When NaLi7O4 (Cm) (-0.5% biaxial strain in the (010) plane) is calculated with DFT (PBEsol), the total energy per atom referenced to zero strain is 0.250 meV per atom and the mean in-plane stress σ_∥ (positive = tensile) is -0.710 GPa.
When alpha-Zr (P63/mmc, No. 194) is calculated with DFT-LDA, the N(E) within ~0.2 eV of E_F is 1.038 states/eV per atom.
When AgLuSe2 (P212121, No. 19) is calculated with DFT (PBEsol), the conduction-band effective mass is 0.58 m_e.
When Cu2ZrN2 (P-3m1) is calculated with DFT (PBEsol), the mean atomic volume is 11 A^3/atom.
We ran DFT (PBEsol) on Al6N3PAs2 (Cm) and found that its mean atomic volume is 15 A^3/atom.
When ordered Cd0.5Zn0.5Te (P3m1, No. 156) (+0.8% biaxial strain in the (0001) plane) is calculated with MACE-MPA-0+D3(BJ) (machine-learned potential), the total energy per atom referenced to zero strain is 1.092 meV per atom and the mean in-plane stress σ_∥ (positive = tensile) is 0.670 GPa.
We ran DFT (PBEsol) on RhAl3 (Pm-3m) and found that its second-order elastic constant C44 is 49.92 GPa, its isotropic Poisson ratio (VRH) is 0.345, its polycrystalline longitudinal sound velocity is 6.312 km/s, its transverse wave speed c_T in a polycrystalline solid is 3.067 km/s and its θ_D from elastic constants is 422.8 K.
When ordered Sn0.5Ge0.5O2 (Cmmm, No. 65) (+1.5% uniaxial strain along [100], other dimensions held) is calculated with AM05 (remark: without LO-TO splitting), the top zone-centre optical mode is 744 cm^-1.
When ordered Ba0.5Ca0.5F2 (R-3m, No. 166) is calculated with HSE06@PBE, the computed min. direct gap is 8.857 eV.
We ran HSE06@PBE on 3C-CSi (+2.4% uniaxial strain along [001]) and found that its computed min. direct gap is 5.742 eV. Experiment gives unstrained CSi (cubic, F-43m) a smallest direct gap of 6.0 eV (300 K).
We ran SevenNet-l3i5 (machine-learned potential) on ordered Ta0.5Nb0.5C (Pmmn, No. 59) and found that its B_0 is 311 GPa.
When double perovskite AlO6SbSr2 is calculated with HSE06 hybrid DFT, the computed min. direct gap is 3.515 eV.
When ordered W0.5Mo0.5O3 (Pmc21, No. 26) (+1% uniaxial strain along [010], other dimensions held) is calculated with rVV10, the computed E_g is 1.6 eV.
When PtSb2Zn (P-3m1, No. 164) is calculated with SevenNet-0 (machine-learned potential), the second-order elastic constant C44 is 10.45 GPa, the isotropic Poisson ratio (VRH) is 0.414, the polycrystalline longitudinal sound velocity is 2.975 km/s, the transverse wave speed c_T in a polycrystalline solid is 1.140 km/s and the θ_D from elastic constants is 136.8 K.
When BrPW (P-6m2, No. 187) (on the lattice of WAsBr) is calculated with rev-vdW-DF2, the N(E) within ~0.2 eV of E_F is 0.875 states/eV per atom.
We ran PET-OMat-S (machine-learned potential) on IrO3Ru (R3c, No. 161) (remark: doubtful: it relaxed to a cell whose proportions differ from the given one's by over 8%) and found that its mean atomic volume is 11 A^3/atom.
We ran r2SCAN meta-GGA on rutile-type O2Rh (+1.5% uniaxial strain along [110]) and found that its N(E) within ~0.2 eV of E_F is 0.605 states/eV per atom.
We ran GFN1-xTB (tight binding) on diamond cubic Si (Fd-3m, No. 227) and found that its G_H is 47.10 GPa, its polycrystalline Young's modulus (Hill) is 119.0 GPa, its second-order elastic constant C11 is 129.4 GPa, its second-order elastic constant C12 is 61.29 GPa and its second-order elastic constant C44 is 58.52 GPa. In experiments on Si (Fd-3m), the shear modulus is 66.2 GPa, the Young's modulus is 170 GPa (single crystal, LSI chip), the C11 is 166 GPa (single crystal, 300 K), the C12 is 63.5 GPa (single crystal, fitted to measured unstressed surface wave velocities, acoustic microscopy SAW velocities) and the C44 is 79.6 GPa (single crystal, 298 K, adiabatic).
We ran r2SCAN meta-GGA on Ge (Ia-3, No. 206) and found that its mean atomic volume is 21 A^3/atom. Experiment gives Ge (Fd-3m) a volume of 22.63 Å³/atom (diffraction).
When KSSeTi (Pmm2, No. 25) is calculated with DFT (PBE), the N(E) within ~0.2 eV of E_F is 0.611 states/eV per atom, the mean Fermi speed is 1.105 10⁵ m/s, the spin polarisation of the electronic states near the Fermi level is 99.61 % and the largest on-site spin moment is 0.990 μ_B.
We ran DFT (PBEsol) on polar orthorhombic O2Zr (+1% biaxial strain in the (100) plane) and found that its static relative permittivity is 27. Measurements on unstrained O2Zr (phase not stated) find a static permittivity of 25.
We ran DFT (PBE) on NiSi (P63/mmc, No. 194) (started as NiAs type) and found that its N(E) within ~0.2 eV of E_F is 0.445 states/eV per atom, its mean Fermi speed is 6.940 10⁵ m/s and its relative energy vs. the P213 polymorph is 2.52 meV per atom.
When CaTaO3 (Pm-3m) is calculated with DFT (PBEsol), the N(E) within ~0.2 eV of E_F is 0.229 states/eV per atom, the G_H is 61.38 GPa, the polycrystalline Young's modulus (Hill) is 167.3 GPa, the second-order elastic constant C11 is 433.9 GPa, the second-order elastic constant C12 is 87.78 GPa and the second-order elastic constant C44 is 25.27 GPa.
When BaCaO6Ru2 (I-42m, No. 121) is calculated with DFT (PBE), the N(E) within ~0.2 eV of E_F is 0.434 states/eV per atom, the spin polarisation of the electronic states near the Fermi level is -45.65 % and the largest on-site spin moment is 1.325 μ_B.